Computed values

zinc-blende BP (F-43m, #216), -4.5% uniaxial strain along [111], other dimensions held
functional: DFT (LDA)
energy relative to the unstrained cell: 33.38 meV/atom
uniaxial stress, positive in tension: -21.78 GPa

Sr2RuSnO6 (P4/mmm, #123)
functional: DFT-PBEsol
net magnetic moment: 0.2 μB/atom

α-GeSe
functional: DFT (r2SCAN)
remark: doubtful: it includes the strain energy of another functional's geometry
formation energy: -0.2 eV/atom
measured: formation enthalpy = -50.3 kJ/mol (298.15 K, fluorine combustion calorimetry)

Ga2Al2GeO8 (C2/m, #12)
functional: HSE06@PBE
theoretical smallest direct gap: 4.921 eV

GaAlAsSb (R3m, #160), +1% biaxial strain in the (0001) plane
functional: DFT-PBE
volume: 27 Å³/atom

ordered Si0.5Ge0.5 (P3m1, #156), +2.25% shear strain between [1-100] and [0001]
functional: HSE06@PBE
theoretical smallest direct gap: 1.099 eV

Ag3In (P-3m1, #164), +1.2% biaxial strain in the (0001) plane
functional: LAK
volume: 21 Å³/atom
measured: unstrained Ag3In (Pm-3m): volume = 17.79 Å³/atom (diffraction)

LaCrGa4 (Pmma, #51)
functional: DFT-PBE
largest spin moment on one atom: 2.220 μB

hexagonal FeGe
functional: CHGNet 0.3.0 (machine-learned potential)
volume: 14 Å³/atom
measured: FeGe (P213): volume = 12.89 Å³/atom (diffraction)

Ta2TiVC4 (P2/m, #10), +1% biaxial strain in the (010) plane
functional: DFT-PBEsol
volume: 10 Å³/atom

MgCdHgTe3 (P3m1, #156)
functional: DFT-PBEsol
lattice constant a: 4.598 Å
lattice constant c: 11.19 Å
density: 5.837 g/cm³
mean distance to the nearest neighbour: 2.803 Å

wurtzite AlSb
functional: HSE06@PBE
theoretical smallest direct gap: 1.638 eV
measured: AlSb (phase not stated): smallest direct gap = 2.3 eV (298 K, at zone centre)